| crystal | space group | case | theory | remark | result | experimental value |
|---|---|---|---|---|---|---|
| monoclinic NiCuSe2S2 | P2/m | (110) surface plane, slab thickness = 5.8 Å | DFT (PBE) | doubtful: it includes the strain energy of another functional's geometry | surface energy 0.12 J/m2 | - |
| trigonal TaNbN | P31m | neutral tantalum vacancy (V_Ta), 27-atom simulation cell | TPSS | - | density of states within about 0.4 eV of the Fermi level 0.386 states/eV per atom | - |
| monoclinic hafnium dioxide | - | (010) surface plane, slab thickness = 7.7 Å | r2SCAN meta-GGA | - | electron affinity 1.53 eV | HfO2 (phase not stated): electron affinity = 2.7 eV |
| rhombohedral GdInN2 | R-3m | - | r2SCAN meta-GGA | - | magnetic moment 1.75 μB/atom | - |
| BSb | - | (110) film, about 8 Å thick, with P for the outermost Sb | DFT (PBE) | - | calculated band gap 0.15 eV | - |
| tetragonal Rb4HCl3 | P4/mmm | (110) surface plane, slab thickness = 6.5 Å | PET-MAD-S 1.6 (machine-learned potential) | - | surface energy 0.13 J/m2 | - |
| Y2LuScO6 | R3 | - | DFT (PBEsol) | doubtful | hole mass (harmonic mean over directions) 1.343 m_e | - |
| monoclinic WCoMo2 | C2/m | - | DFT-LDA | - | density of states within about 0.4 eV of the Fermi level 0.992 states/eV per atom | - |
| NbSnS3Se | Cm | sheet, 1 layer | r²SCAN+D3(BJ) | - | work function 5.59 eV | - |
| orthorhombic In3PAsSb | Imm2 | (010) surface plane, slab thickness = 6.5 Å | DFT (PBEsol) | doubtful: the gap is so narrow that the bands may be crossed or inverted | calculated band gap 0.10 eV | - |
| rhombohedral Bi2SeTe2 | R3m | nanosheet, 2 layers thick | HSE06@PBE | - | calculated smallest direct gap 0.921 eV | bulk Bi2SeTe2 (R-3m): band gap = 0.3 eV |
| hexagonal caesium magnesium chloride | - | - | HSE06@PBE | - | calculated smallest direct gap 6.462 eV | band gap = 8.5 eV |
| NaScNCl | R3m | neutral Sc-on-Na antisite, 52-atom cell, from the pure elements | SevenNet-0 (machine-learned potential) | - | formation energy -1.41 eV | - |
| tetragonal CaCo2Ge2 | I4/mmm | (101) surface plane, slab thickness = 11.1 Å | optB86b-vdW | doubtful: it includes the strain energy of another functional's geometry | surface energy 1.74 J/m2 | - |
| zinc-blende CuCl | F-43m | - | GLLB-SC | - | calculated smallest direct gap 2.580 eV | band gap = 3.4 eV |
| zinc-blende gallium(III) antimonide | - | (110) surface plane, slab thickness = 8.6 Å | HSE06 hybrid DFT | - | ionization potential 4.90 eV | ionisation energy = 4.79 eV (single crystal, (110) face, 1x1 surface) |
| hexagonal HfCoGa | P-62m | (10-10) surface plane, slab thickness = 11.9 Å | DFT (PBEsol) | - | surface energy 2.43 J/m2 | - |
| ScTe | P63/mmc | - | MS2 | - | density of states within about 0.4 eV of the Fermi level 0.587 states/eV per atom | - |
| r-boron nitride | R3m | - | r²SCAN+rVV10 | - | hole mass (harmonic mean over directions) 0.937 m_e | - |
| monoclinic Ga2AlAs3 | Cm | (010) surface plane, slab thickness = 18.1 Å | PBE+D3(BJ) | - | calculated band gap 0.96 eV | - |
| BaCa3Bi4S8F4 | - | sheet | r2SCAN meta-GGA | doubtful: the cell and its end members may not have kept one structure | energy of mixing from CaBiS2F and BaBiS2F as such sheets 13.05 meV/atom | - |
| rhombohedral ordered Sc0.5Al0.5N | R-3m | (10-10) surface plane, slab thickness = 5.2 Å | DFT (PBE) | - | calculated band gap 0.00 eV | - |
| tetragonal SnPb3O4 | I4mm | nanosheet, 2 layers thick | rVV10 | doubtful | electron affinity 2.26 eV | - |
| ZrWSi | P31m | neutral Zr-on-W antisite, 27-atom cell, from the pure elements | r2SCAN meta-GGA | - | formation energy -0.29 eV | - |